crystal; symmetry; case; method; remark; result; experiment
hexagonal titanium ditelluride; P63mc; -; r²SCAN+D3(BJ); doubtful; density of states within about 0.4 eV of the Fermi level 0.430 states/eV per atom; -
tetragonal ZrSc2Mg; P4/mmm; substitutional W impurity at the Zr site, substitution level 1/8; HSE06; -; density of states within about 0.4 eV of the Fermi level 0.738 states/eV per atom; -
Y2CdGe2; P4/mbm; Zn substituting for Cd, 1 in 6; GGA-PBEsol; -; density of states within about 0.4 eV of the Fermi level 0.320 states/eV per atom; -
tetragonal Ni11AsSi4; P4/mmm; middle impurity pair; GGA-PBEsol; -; "density of states within about 0.4 eV of the Fermi level 0.657 states/eV per atom; interaction energy of the pair (negative for attraction) 0.200 eV"; -
CuAsSe; Pnma; Si substituting for As, 1 in 8; GGA-PBEsol; -; density of states within about 0.4 eV of the Fermi level 0.198 states/eV per atom; -
trigonal NbTa5C6; P-3m1; -; GGA-PBEsol; -; density of states within about 0.4 eV of the Fermi level 0.299 states/eV per atom; -
L12 TiPt3; Pm-3m; Au substituting for Ti, 25% Au; WC; -; density of states within about 0.4 eV of the Fermi level 0.603 states/eV per atom; -
Sn3SbBi3; P-1; Al substituting for Sn (site 2 of 3), 16.7% Al; TM; -; density of states within about 0.4 eV of the Fermi level 0.540 states/eV per atom; -
orthorhombic Cu3Au2Pd3; Pmmm; substitutional Mn impurity at the Pd site (site 2 of 3), substitution level 1/12; GGA-PBEsol; -; "density of states within about 0.4 eV of the Fermi level 0.470 states/eV per atom; spin polarisation near the Fermi level -5.60 %; net spin moment of the cell 4.72 μB; largest spin moment on one atom 3.967 μB"; -
monoclinic Al4PtCo2Ru; C2/m; -; GGA-PBEsol; -; density of states within about 0.4 eV of the Fermi level 0.355 states/eV per atom; -
rhombohedral FeCuSb; R-3m; -; GGA-PBEsol; -; "density of states within about 0.4 eV of the Fermi level 0.770 states/eV per atom; spin polarisation near the Fermi level -38.98 %; largest spin moment on one atom 1.778 μB"; FeCuSb (P4/nmm): ordered moment = 1.5 μB (for Fe, neutron powder diffraction)
RhPdNi2Ge2; P4mm; -; SCAN+rVV10; -; density of states within about 0.4 eV of the Fermi level 0.441 states/eV per atom; -
rhombohedral Co4MoNb; R-3m; neutral Mo monovacancy, 36-atom supercell; HSE06; -; "density of states within about 0.4 eV of the Fermi level 0.493 states/eV per atom; spin polarisation near the Fermi level 2.56 %; net spin moment of the cell 49.03 μB; largest spin moment on one atom 2.142 μB"; -
cubic Ti4As3; I-43d; neutral As self-interstitial, 28-atom supercell; HSE06; -; density of states within about 0.4 eV of the Fermi level 0.514 states/eV per atom; -
monoclinic AgY4SeS2; P2/m; substitutional Te impurity at the S site (site 2 of 2), substitution level 1/8; r²SCAN; -; density of states within about 0.4 eV of the Fermi level 0.509 states/eV per atom; -
tetragonal Au3Ti2; I4/mmm; -; r²SCAN-L; -; "density of states within about 0.4 eV of the Fermi level 0.798 states/eV per atom; spin polarisation near the Fermi level 25.20 %; largest spin moment on one atom 0.649 μB"; -
cubic Nb4LaLi3O12; Im-3; substitutional Zr impurity at the Nb site, substitution level 1/8; r²SCAN; -; density of states within about 0.4 eV of the Fermi level 0.181 states/eV per atom; -
rhombohedral ordered Sn0.5Ge0.5In2Se4; R3m; neutral Se monovacancy (next to 1 Ge, 2 In and 1 Sn), 28-atom supercell; r²SCAN; -; density of states within about 0.4 eV of the Fermi level 0.252 states/eV per atom; -
tetragonal MnTa3; P4/mmm; -; HSE06; -; density of states within about 0.4 eV of the Fermi level 0.516 states/eV per atom; -
tetragonal Nb5Te4; I4/m; substitutional W impurity at the Nb site (7-fold site), substitution level 1/15; rMS-RPBEl; -; density of states within about 0.4 eV of the Fermi level 0.610 states/eV per atom; -
orthorhombic Ir2VTiY; F222; -; vdW-DF3-opt2; -; density of states within about 0.4 eV of the Fermi level 0.773 states/eV per atom; -
Cr3NAs; I4/mcm; -; r²SCAN; -; "density of states within about 0.4 eV of the Fermi level 0.711 states/eV per atom; spin polarisation near the Fermi level 5.21 %; largest spin moment on one atom 2.422 μB"; -
monoclinic Ni2PdSe2; C2/m; -; MS-B86bl; -; density of states within about 0.4 eV of the Fermi level 0.705 states/eV per atom; -
A15 IrTi3; -; substitutional Li impurity at the Ti site, substitution level 1/24; HSE06; doubtful: the cell isn't fully relaxed; density of states within about 0.4 eV of the Fermi level 0.847 states/eV per atom; -